{"compound": "KLaSn2O6", "space_group": "P4/mmm", "method": "RPBE", "computed direct gap Eg,dir [eV]": 2.183}
{"compound": "antifluorite Li2Te", "space_group": "Fm-3m", "method": "WC", "volume per atom [A^3/atom]": 22.5, "measured": "volume = 22.93 Å³/atom (diffraction)"}
{"compound": "PtCoPd", "space_group": "Imm2", "method": "PET-OMat-S (machine-learned potential)", "remark": "without LO-TO splitting", "ω_max(Γ) [cm^-1]": 196}
{"compound": "PdNb2S6", "system": "sheet", "method": "PBE", "work function φ [eV]": 5.65}
{"compound": "HfZrSi2O8", "space_group": "I-4m2", "method": "PBEsol", "hole eff. mass (directional harmonic avg.) [mₑ]": 2.362}
{"compound": "CuGeSb2S5", "space_group": "P3m1", "system": "biaxially strained by -0.5% in the (0001) plane", "method": "LDA", "near-Fermi-level density of states (DOS, window half-width ≈ 0.2 eV) [states/eV per atom]": 0.430, "energy relative to the unstrained structure [meV/atom]": 0.356, "⟨σ∥⟩ (tension positive) [GPa]": -0.602}
{"compound": "Cd4MgSe2Te3", "space_group": "Imm2", "method": "PET-OMAD-S (machine-learned potential)", "enthalpy of formation [eV/atom]": -0.53}
{"compound": "Sn3Ge2SiN8", "space_group": "Pm", "method": "AM05", "enthalpy of formation [eV/atom]": -0.05}
{"compound": "CoZn", "space_group": "P-6m2", "method": "revPBE", "net magnetization [μ_B/atom]": 0.71}
{"compound": "TiSiO4", "space_group": "Cmmm", "system": "under uniaxial strain of +2.4% in the [100] direction", "method": "HSE06", "computed electronic band gap [eV]": 2.68}
{"compound": "Si2CGe", "space_group": "P-4m2", "system": "biaxially strained by -1% in the (001) plane", "method": "PBE", "a-axis lattice constant [Å]": 3.423, "lattice parameter c [Å]": 5.187, "ρ [g/cm³]": 3.848, "mean nearest-neighbour distance [Å]": 2.072, "smallest first-neighbour distance of silicon [Å]": 1.984, "largest Si–ligand distance in the first coordination shell [Å]": 1.984}
{"compound": "Cd2Hg2S3Se", "space_group": "P3m1", "system": "+2% biaxial strain in the (10-10) plane", "method": "PBE", "lowest optical-branch frequency at the BZ center (negative for an imaginary mode) [cm^-1]": 24.49}
{"compound": "Li2AuSn", "space_group": "F-43m", "method": "PET-OMat-S (machine-learned potential)", "volume per atom [A^3/atom]": 17.4, "measured": "volume = 16.68 Å³/atom (diffraction)"}
{"compound": "Ti5NiBSi2", "space_group": "Amm2", "system": "+2% biaxial strain in the (001) plane, other dimensions held", "method": "PBEsol", "near-Fermi-level density of states (DOS, window half-width ≈ 0.2 eV) [states/eV per atom]": 0.962, "⟨σ∥⟩ (tension positive) [GPa]": 7.040}
{"compound": "Zn2SnGeO6", "space_group": "R3", "system": "+2.25% biaxial (0001) strain at constant perpendicular cell length", "method": "HSE06@PBE", "computed electronic band gap [eV]": 3.26}
{"compound": "Ag3In3Au2", "space_group": "Pmm2", "system": "external pressure of 4 GPa", "method": "r2SCAN", "near-Fermi-level density of states (DOS, window half-width ≈ 0.2 eV) [states/eV per atom]": 0.223}